{"compound": "orthorhombic Cu3TaSe2S2(100)", "space_group": "Cmm2", "method": "r2SCAN", "surface energy [J/m2]": 0.6}
{"compound": "tetragonal Cu2MgSiTe4", "space_group": "I-42m", "method": "AMSET without the carriers' screening of phonons (r²SCAN's bands fitted to HSE06's, with spin-orbit coupling)", "mobility of electrons at 600 K by AMSET [cm²/(V s)]": 85, "peak power factor with electrons at 600 K by AMSET [μW/(cm K²)]": 13.9, "Seebeck coefficient with 10¹⁹ electrons per cm³ at 600 K by AMSET [μV/K]": -325, "peak figure of merit with electrons at 600 K for an assumed lattice": 0.64, "mobility of electrons at 600 K by AMSET along the second-best axis [cm²/(V s)]": 94, "rate at which polar phonons scatter electrons in the pure crystal at 600 K [per ps]": 39.6}
{"compound": "Mn2Ga3", "space_group": "P-3m1", "method": "r2SCAN", "remark": "the magnetic order is undecided", "largest atomic moment [μB]": 3.38, "magnetisation [T]": 0.96, "size of the spin polarisation at Fermi level [%]": 33, "lead of parallel spins over the best other order [meV per magnetic atom]": 0.0}
{"compound": "orthorhombic SrGa2B2O7", "space_group": "Cmcm", "method": "r2SCAN", "volume [Å³/atom]": 12, "measured": "volume 11.67 Å³/atom (diffraction)"}